Compound, Space group, Case, Method, Volume per atom [Å^3/atom], experiment
AgAl3As2Te2, P-4m2, -0.8% biaxial strain in the (100) plane, PBEsol+D3(BJ), 25.2, -
PbZnAsSb, "Cc, No. 9", -, r²SCAN, 29.7, -
K2RbBiF6, R3, +2% biaxial strain in the (11-20) plane, r²SCAN, 21.0, -
InHg2AuTe4, "I-42m, No. 121", -, PET-OMAD-S (machine-learned potential), 33.7, -
SnMoS3Te, P3m1, -, rVV10, 22.6, -
AlB3Sb2As2, "Cm, No. 8", -, r²SCAN, 18.2, -
Ca4Se2BrCl3, Cm, -, r2SCAN+SOC, 28.6, -
TiS2, P63mc, -, r2SCAN+D3(BJ), 19.4, TiS2 (C2/m): volume = 39.12 Å³/atom (diffraction)
Li3Ti3Ir3Sn2Si, Imm2, -, AM05, 14.5, -
Co2MnY2, "Immm, No. 71", -, MACE-MPA-0 (machine-learned potential), 18.2, -
NbZr2LaO8, "I-4, No. 82", -, r²SCAN, 12.5, -
Ga2TiHfZr8, "I4/mmm, No. 139", -, HISS, 21.6, -
Ta2TiVC4, Pmm2, -, PBEsol, 10.6, -
Mo3Rh2Co, P-6m2, at 8 GPa, PET-OMat-S (machine-learned potential), 13.8, -
SnNi2Y2, "Immm, No. 71", -, AM05, 19.3, -
L12 Pt3Hf, -, -, HSE06, 16.0, Pt3Hf (P63/mmc): volume = 15.83 Å³/atom (diffraction)